Crystal & Symmetry & expt. & Functional & Result \\
\hline
CaAl2Si2-type Cd$_2$BaAs$_2$ & - & band gap 0.4 eV (CaAl2Si2-type trigonal, ceramic, four-probe electrical resistivity versus temperature) & DFT-HSE06 & calculated smallest valence-to-conduction band separation at the same k-point 0.92 eV; crystallographic density D$_x$ 6.14 g/cm^3 \\
Eu$_2$SF$_2$ & P$\bar{3}$m1 & - & DFT-r2SCAN & calculated smallest valence-to-conduction band separation at the same k-point 0.51 eV \\
Ag$_2$Pb$_3$Se$_4$ (silver lead selenide) & R$\bar{3}$m & - & DFT-HSE06 & calculated smallest valence-to-conduction band separation at the same k-point 0.95 eV; calculated E$_g$^SOC 0.54 eV \\
CsMgAuTe$_2$ (cesium magnesium gold telluride) & Cmme & - & DFT-HSE06 & calculated smallest valence-to-conduction band separation at the same k-point 3.15 eV \\
AgAuF$_4$ (silver tetrafluoroaurate) & C2/m & - & DFT-HSE06 & calculated smallest valence-to-conduction band separation at the same k-point 2.93 eV \\
Lu$_2$OSe$_2$ & Pnma & - & DFT-HSE06 & calculated smallest valence-to-conduction band separation at the same k-point 2.68 eV \\
HfSiO$_4$ (hafnium orthosilicate) & Cmcm & - & DFT-PBE & calculated smallest valence-to-conduction band separation at the same k-point 4.50 eV \\
Ra$_3$IBr$_5$ & Amm2 & - & DFT-HSE06 & calculated smallest valence-to-conduction band separation at the same k-point 4.67 eV \\
LaIrTe (lanthanum iridium telluride) & F$\bar{4}$3m & - & DFT-HSE06 & calculated smallest valence-to-conduction band separation at the same k-point 0.35 eV \\
CsInP$_2$ (cesium indium phosphide) & C222$_1$ & - & DFT-HSE06 & calculated smallest valence-to-conduction band separation at the same k-point 2.58 eV \\
Ca$_2$YCuS$_4$ (calcium yttrium copper sulfide) & Amm2 & - & DFT-HSE06 & calculated smallest valence-to-conduction band separation at the same k-point 2.17 eV \\
Fr2SnAs2 & Ibam & - & DFT-HSE06 & calculated smallest valence-to-conduction band separation at the same k-point 1.64 eV \\